First-principles data

With r2SCAN+rVV10, we obtain for CdBe4Te5 (P-4m2) a compression modulus of 56 GPa.

Calculations on K₂MgV₂O₇ (P-42₁m, no. 113) with r2SCAN+U yield a compression modulus of 41 GPa.

With r²SCAN, we obtain for Ba(IO₃)₂ (Pa-3, no. 205) a compression modulus of 7 GPa.

Calculations on AgNiCoPdO₄ (P2/m, no. 10) with r²SCAN yield a compression modulus of 192 GPa.

Calculations on Cd₉Ga₄Te₁₁ (Pmm2, no. 25) with r2SCAN+rVV10 yield a compression modulus of 42 GPa.

Calculations on Sc₃SnN (Pm-3m, no. 221) with r²SCAN yield a compression modulus of 116 GPa.

Calculations on NbMoGa₈ (Pm-3m, no. 221) with r²SCAN yield a compression modulus of 87 GPa.

With r2SCAN+rVV10, we obtain for Tl6Ti2O6Se (C2/m) a compression modulus of 19 GPa.

Calculations on GaAlSe₃ (R3m, no. 160) with r2SCAN+rVV10 yield a compression modulus of 41 GPa.

With r2SCAN+U, we obtain for CrHfSbO₆ (P2₁/c, no. 14) a compression modulus of 197 GPa.

With r2SCAN+rVV10, we obtain for Hg3SbO2F6 (R-3m) a compression modulus of 43 GPa.

Calculations on alpha-NaFeO2-type KBiSe₂ with r2SCAN+rVV10 yield a compression modulus of 38 GPa.

With r²SCAN, we obtain for Ca₂Pd₂Sn (C2/c, no. 15) a compression modulus of 66 GPa.

Calculations on TiV₂O₇ (C2/c, no. 15) with r2SCAN+U yield a compression modulus of 153 GPa.

With r²SCAN, we obtain for LiRu7Rh4 (P-6m2) a compression modulus of 242 GPa.

With r2SCAN+U, we obtain for KCuFe(PO₄)₂ (P2₁/c, no. 14) a compression modulus of 79 GPa.

Calculations on Ba₅Ca₂Rh₃ (Cmc2₁, no. 36) with r²SCAN yield a compression modulus of 24 GPa.

With r2SCAN+rVV10, we obtain for RhPdIn₂ (Fm-3m, no. 225) a compression modulus of 160 GPa.

Calculations on Na3AsTe3 (P213) with r2SCAN+rVV10 yield a compression modulus of 18 GPa.

With r²SCAN, we obtain for Ti3Ge (I-4) a compression modulus of 127 GPa.

With r²SCAN, we obtain for Sc₄Ru₃Al (Im-3m, no. 229) a compression modulus of 134 GPa.

With r²SCAN, we obtain for Ta₅NbC₃ (P31m, no. 157) a compression modulus of 267 GPa.

Calculations on CsCu3Se2 (C2/m) with r2SCAN+rVV10 yield a compression modulus of 45 GPa.

Calculations on TaIr₃B₄ (P6₃/m, no. 176) with r²SCAN yield a compression modulus of 287 GPa.

With r2SCAN+rVV10, we obtain for ErOCl (R-3m, no. 166) a compression modulus of 46 GPa.

With r2SCAN+rVV10, we obtain for KAcS₂ (P4/mmm, no. 123) a compression modulus of 44 GPa.

Calculations on GaAl₄N₅ (Imm2, no. 44) with r²SCAN yield a compression modulus of 208 GPa.

With r²SCAN, we obtain for Sr2Al3 (Fdd2) a compression modulus of 39 GPa.

Calculations on NaCaSi4 (R-3m) with r²SCAN yield a compression modulus of 52 GPa.

Calculations on PdPtS₂ (P4₂/m, no. 84) with r²SCAN yield a compression modulus of 142 GPa.

With r2SCAN+U, we obtain for Na2BaCoO4 (I-42m) a compression modulus of 72 GPa.

Calculations on Ga₂S₃ (Imm2, no. 44) with r²SCAN yield a compression modulus of 37 GPa. As measured, Ga2S3 (Cc) has a bulk modulus of 47 GPa (powder, high-pressure X-ray diffraction).